compound  space group  functional  volume [Å^3/atom]  measured
RbSrScCl6  P-31c  r2SCAN+rVV10  32.1  -
BaCa2GeBr8  P2/m  r2SCAN+rVV10  33.8  -
ThPtSn  F-43m  DFT-r2SCAN  26.2  -
Al4CuPt3Sr2  P-4m2  DFT-r2SCAN  19.6  -
TlCsI2  P4/mmm  r2SCAN+rVV10  41.4  -
Sc4Zr2Sn3N3  C2/c  DFT-r2SCAN  17.1  -
CaCl2·4H2O  P-1  r2SCAN+rVV10  10.3  volume = 11.03 Å³/atom (diffraction)
Ca6PN2I3  C2/m  r2SCAN+rVV10  24.6  -
Al4Pt13La6  Im-3m  DFT-r2SCAN  20.1  -
AgTeO4  P-1  DFT-r2SCAN  13.2  -
La2BaS4  I-42d  r2SCAN+rVV10  25.3  -
Sm2Pr2O4Se3  Amm2  DFT-r2SCAN  19.9  -
Cs2SiTeSeS  C2/m  r2SCAN+rVV10  37.6  -
LaCa2  Cm  DFT-r2SCAN  41.5  -
GaIn3Na4O8  R-3m  DFT-r2SCAN  11.8  -
LuCsP2Se7  C2  r2SCAN+rVV10  29.9  -